r2SCAN+SOC predicts that Nb2WMoC4 (space group Cm) has a density of states within about 0.2 eV of the Fermi energy of 0.497 states/eV per atom.
PBEsol predicts that orthorhombic AlCoIrTa (space group Pmmm, #47) has a volume per atom of 13.9 A^3/atom.
PBEsol+D3(BJ) predicts that hexagonal Li3Sb (space group P63/mmc) has a calculated minimum direct energy gap of 1.886 eV. In experiments on Li3Sb (Fm-3m), the smallest direct gap is 3.1 eV (film, optical).
r2SCAN gives cubic AgNiTe (space group F-43m, #216) an intrinsic resistivity at 300 K of 21.1 uOhm cm.
r2SCAN gives triclinic AgInSeTe₂Zn (space group P1, #1) a volume per atom of 30.1 A^3/atom.
r2SCAN predicts that monoclinic strontium indate (space group P2₁/m, #11) has an average high-frequency dielectric constant of 3.789 and a n_avg (long-wavelength limit, mean over directions) of 1.946.
PBEsol predicts that tetragonal indium arsenate (space group I4₁/amd, #141) (remark: without LO-TO splitting) has a top zone-centre optical mode of 855 cm^-1.
PET-OMat-S (machine-learned potential) gives cubic Cu₄ErZn (space group F-43m, #216) a volume per atom of 14.6 A^3/atom.
r2SCAN+D3(BJ) gives monoclinic MoS₆W₂ (space group Cm, #8) (remark: without LO-TO splitting) a top zone-centre optical mode of 456 cm^-1.
HSE06 predicts that zinc-blende ZnS (space group F-43m, #216) (under uniaxial strain of +3% in the [110] direction, other dimensions fixed) has a calculated bandgap of 3.18 eV. Experiment gives unstrained ZnS (sphalerite, F-43m) a band gap of 3.6 eV (at Γ).
PET-OMat-S (machine-learned potential) predicts that MgIrZn2 (space group I-4m2) has a bulk modulus of 121 GPa.
M06-SX gives cubic strontium ferrate(IV) a calculated bandgap of 0.00 eV. In experiments on SrFeO3 (Pm-3m), the band gap is 0.0 eV (film, ellipsometry).
r2SCAN+D4 gives rhombohedral BeS₃TeZn₃ (space group R3m, #160) an effective mass of electrons of 0.28 m₀.
PBEsol gives tetragonal InN₄Sc₂Y (space group P4/mmm, #123) an elastic stiffness coefficient c33 of 348.2 GPa, an elastic stiffness coefficient c44 of 134.6 GPa, a polycrystalline Poisson's ratio ν (Hill average) of 0.220, a polycrystalline P-wave velocity of 7.861 km s⁻¹, a S-wave velocity of the polycrystalline material of 4.710 km s⁻¹ and a Debye temperature from elastic constants of 670.1 K.
r2SCAN+rVV10 predicts that rhombohedral Cd₃S₂Se₂Sn (space group R3m, #160) has a formation energy of -0.66 eV/atom.
HSE06 gives rhombohedral HfLa₂MgO₆ (space group R-3, #148) (remark: doubtful: it includes the strain energy of another functional's geometry) a formation energy of -3.43 eV/atom.
PBEsol+DMFT gives cubic IrV (space group Pm-3m, #221) a calculated bandgap of 0.00 eV.
optB88-vdW gives WMoS2Se2 (space group P-6m2) a formation energy of -0.82 eV/atom.
WC gives monoclinic O₈P₂SrTa (space group C2/m, #12) a calculated bandgap of 0.00 eV.
HSE06 gives orthorhombic CrPd₂ (space group Fmmm, #69) a calculated bandgap of 0.00 eV.
MS1 predicts that rhombohedral barium sulfide (space group R3m, #160) (same cell size and shape as SrS) has a calculated minimum direct energy gap of 2.812 eV. Experiment gives unstrained BaS (phase not stated) a smallest direct gap of 3.94 eV (2 K, at X).
evGW0@r2SCAN gives GaAl4Sb5 (space group I-4) a calculated bandgap of 1.64 eV. As measured, Al0.8Ga0.2Sb (alloy, F-43m) has a band gap of 1.49 eV (300 K, cast ingot, p-type 8.6e17 to 2.8e18 cm-3, optical).
PBEsol+SOC predicts that tetragonal Ba₃CaN₂O (space group P4/mmm, #123) has a density of states within about 0.2 eV of the Fermi energy of 0.743 states/eV per atom.
r2SCAN gives tetragonal BaCa₂OP₂Sr (space group I4mm, #107) an effective mass of electrons of 0.28 m₀.
HSE06 predicts that YAg2Zn2 (space group I4/mmm) (+2.4% biaxial strain in the (110) plane) has a density of states within about 0.2 eV of the Fermi energy of 0.456 states/eV per atom, an energy difference ΔE with respect to the unstrained lattice of 9.646 meV per atom and an average in-plane stress (tensile positive) of 3.020 GPa.
vdW-DF2 gives As2Se3 (space group P-3m1) (at 2 GPa) a volume per atom of 25.6 A^3/atom. In experiments on As2Se3 (P21/c) at ambient pressure, the volume is 25.93 Å³/atom (diffraction).
LDA predicts that monoclinic Ca₂In₄O₃S₅ (space group Cm, #8) (remark: doubtful: it includes the strain energy of another functional's geometry) has a formation energy of -1.48 eV/atom.
PBEsol+D3(BJ)+U predicts that tetragonal CaGaSiZn₂ (space group I4mm, #107) has a volume per atom of 17.1 A^3/atom.
SevenNet-l3i5 (machine-learned potential) predicts that tetragonal MgO₅Zn₄ (space group I-4, #82) (remark: without LO-TO splitting) has a top zone-centre optical mode of 523 cm^-1.
MS1 predicts that cubic Al₂CoRu (space group Fm-3m, #225) has a density of states within about 0.2 eV of the Fermi energy of 0.300 states/eV per atom and a mean magnitude of the group velocity on the Fermi surface of 7.578 10⁵ m/s.
HSE06 predicts that BaZnGa (space group Imm2) has a density of states within about 0.2 eV of the Fermi energy of 0.372 states/eV per atom.
PBEsol predicts that trigonal Al₃NiRu₂ (space group P-3m1, #164) (under biaxial strain of +1.5% in the (0001) plane) has a density of states within about 0.2 eV of the Fermi energy of 0.239 states/eV per atom, an energy difference ΔE with respect to the unstrained lattice of 7.410 meV per atom and an average in-plane stress (tensile positive) of 6.115 GPa.